AlSb in Cm, No. 8 / r²SCAN-L / volume: 26 Å3/atom; vs experimental value: AlSb (F-43m): volume 28.86 Å³/atom (diffraction)
Au<sub>12</sub>In<sub>3</sub>Sn in P4/mmm, No. 123 / HSE06 / volume: 19 Å3/atom
MnAgTl2Te4 in I-42m / r2SCAN / volume: 36 Å3/atom
K<sub>2</sub>PdNiH<sub>6</sub> in P-3m1, No. 164 / r2SCAN / volume: 14 Å3/atom
BaSrZr2O6 in Pmma, Pmma order with 33% unlike pairs / r2SCAN / volume: 14 Å3/atom
Cd<sub>3</sub>ZnS<sub>2</sub>Te<sub>2</sub> in R3m, No. 160, -1% biaxial strain in the (0001) plane / optB88-vdW / volume: 29 Å3/atom
Ni<sub>5</sub>FeCo<sub>4</sub> in P4/mmm, No. 123 / r2SCAN / volume: 11 Å3/atom
VSn<sub>2</sub> in P6<sub>4</sub>22, No. 181 / BEEF-vdW / volume: 20 Å3/atom; vs experimental value: VSn2 (Fddd): volume 20.24 Å³/atom (diffraction)
Rh2NiCuAl4 in Amm2, at 10 GPa / r2SCAN / volume: 12 Å3/atom
MnS<sub>6</sub>F<sub>2</sub> in C2/m, No. 12, no spin / LDA / volume: 16 Å3/atom
Ni8Al2P in Immm / r2SCAN / volume: 11 Å3/atom
Cd<sub>2</sub>SiGeO<sub>6</sub> in R-3, No. 148, R-3 order with 0% unlike pairs / MACE-MPA-0+D3(BJ) (machine-learned potential) / volume: 11 Å3/atom